formula	symmetry	case	method	remark	result	measured
fluorite-type platinum dialuminide	Fm-3m, No. 225	-	r2SCAN-L	-	V/N 17.2 Å³ per atom	volume 17.20 Å³/atom (diffraction)
Ca5STe4	I-4m2	-	DFT (r2SCAN)	doubtful	harmonic average of the effective mass of holes over crystal directions 1.970 mₑ	-
Ir4Cu5Pd	P2/m, No. 10	-	PET-MAD-S 1.6 (machine-learned potential)	-	V/N 13.2 Å³ per atom	-
KMg2Cd2P3	R-3m, No. 166	-	MACE-MPA-0 (machine-learned potential)	without LO-TO splitting	highest Γ-point phonon frequency 335 1/cm	-
FeCo4Al3	P4/mmm, No. 123	on the lattice of FeCo4Ga3	HSE12s	-	net spin moment 1.29 Bohr magnetons per atom	-
Sn2SiGe5	Cm	+2% biaxial strain in the (001) plane	DFT (r2SCAN)	-	lowest zone-centre optic mode frequency (negative when imaginary) 52.54 1/cm	-
Rb2Mg2AsSb	P4mm	-	DFT (LDA)	-	V/N 29.3 Å³ per atom	-
CsRbLi4BiSb	Pmm2	at 2 GPa	DFT (PBEsol)	-	lowest zone-centre optic mode frequency (negative when imaginary) 42.99 1/cm	-
CuNiP	F-43m, No. 216	-	WC	-	formation energy per atom -0.28 eV per atom	-
LaTe2	C2/m	+1.5% uniaxial strain along [100]	MACE-MPA-0 (machine-learned potential)	-	V/N 36.8 Å³ per atom	unstrained LaTe2 (P4/nmm): volume 31.74 Å³/atom (diffraction)
CaSc2SnO6	R3, No. 146	-	DFT (LDA)	-	calculated energy gap 3.74 eV	-
Ti4InGa	C2/m, No. 12	-	hybrid DFT (HSE06)	-	V/N 17.2 Å³ per atom	-
K2LiF3	C2/c, No. 15	-	PET-MAD-S 1.6 (machine-learned potential)	-	bulk elastic modulus 34 GPa	-
FrMnCl3	P63/mmc, No. 194	-	DFT (r2SCAN)	not the ground state	conduction-band effective mass 1.68 mₑ	-
Mo2WAl	Fm-3m, No. 225	-	DFT (PBEsol)	-	θ_D from elastic constants 356.2 K	-
PdAu	Cm, No. 8	-	EAM (force field)	-	V/N 15.9 Å³ per atom	-